{"formula": "FeIr3", "sg": "P4/mmm", "case": "+0.75% biaxial strain in the (001) plane", "xc": "vdW-DF-C09", "N(E) within ~0.4 eV of EF [states/eV per atom]": 1.084, "max. atomic spin moment ms [Bohr magnetons]": 2.292}
{"formula": "cubic barium calcium hydride Ba2CaH6", "sg": "#225", "xc": "vdW-DF3-opt2", "bulk elastic modulus [GPa]": 27}
{"formula": "BeCu2Br2Cl2", "sg": "Fmm2", "xc": "r²SCAN+D4", "directional harmonic mean hole mass ⟨1/mh*⟩⁻¹ [m_0]": 1.604}
{"formula": "orthorhombic Br1 H3 Si1", "sg": "#36", "case": "under 4 GPa", "xc": "PBEsol+D3", "remark": "without LO-TO splitting", "highest optical phonon frequency at Γ [cm⁻¹]": 2278}
{"formula": "cubic barium osmium hydride Ba2OsH6", "sg": "#225", "xc": "revTPSS", "volume per atom [A^3/atom]": 14}
{"formula": "trigonal cesium potassium palladium carbide CsKPdC2", "sg": "#156", "xc": "MACE-MPA-0 (machine-learned potential)", "remark": "without LO-TO splitting", "highest optical phonon frequency at Γ [cm⁻¹]": 1861}
{"formula": "trigonal S1 Se7 Ti3 W1", "sg": "#156", "case": "with the lattice vectors of WMo3SSe7", "xc": "rVV10", "N(E) within ~0.4 eV of EF [states/eV per atom]": 0.411}
{"formula": "WSSe", "sg": "R3m", "case": "+0.5% biaxial strain in the (0001) plane", "expt.": "WSSe (R3m): optical gap = 1.77 eV (film, 1 layer, 295 K, micro-photoluminescence peak)", "xc": "r²SCAN+D3(BJ)", "calculated Eg [eV]": 1.1}
{"formula": "rhombohedral Ca4 Se3 Te1", "sg": "#166", "xc": "GGA-PBEsol", "elastic constant C13 [GPa]": 32.30, "elastic constant C33 [GPa]": 81.75, "elastic constant C44 [GPa]": 39.51, "Poisson's ratio (Hill)": 0.230, "polycrystalline longitudinal sound velocity [km s⁻¹]": 4.732, "speed of sound (shear waves, polycrystal) [km s⁻¹]": 2.802}
{"formula": "rhombohedral scandium gallium aluminum nitride Sc3GaAlN5", "sg": "#160", "xc": "GGA-PBEsol", "remark": "without LO-TO splitting", "highest optical phonon frequency at Γ [cm⁻¹]": 758}
{"formula": "tetragonal Ti2NiAu intermetallic", "sg": "#99", "xc": "GGA-PBEsol", "softest optical mode frequency at q = 0 (negative if unstable) [cm⁻¹]": 129.6}
{"formula": "BS", "sg": "R3m", "expt.": "a = 3.052, c = 20.412 Å (rhombohedral, gamma-GaS type, hexagonal setting, powder X-ray diffraction)", "xc": "r²SCAN+rVV10", "unit-cell edge length a [Å]": 3.034, "c-axis length [Å]": 20.63, "crystal density [g cm⁻³]": 2.598, "mean nearest-neighbour distance [Å]": 1.834}
{"formula": "Hf2TaVC4", "sg": "Cmmm", "xc": "r²SCAN", "volume per atom [A^3/atom]": 11}
{"formula": "Ta2NbMoP4", "sg": "P3m1", "xc": "PET-MAD-S 1.6 (machine-learned potential)", "enthalpy of formation [eV per atom]": -0.9}
{"formula": "orthorhombic copper oxide Cu2O", "sg": "#63", "xc": "LDA", "remark": "doubtful: it includes the strain energy of another functional's geometry", "relative energy E_rel (reference: Pn-3m structure) [meV atom⁻¹]": 92.80}
{"formula": "rhombohedral strontium palladium germanide Sr2Pd3Ge", "sg": "#166", "xc": "SCAN+rVV10", "enthalpy of formation [eV per atom]": -0.7}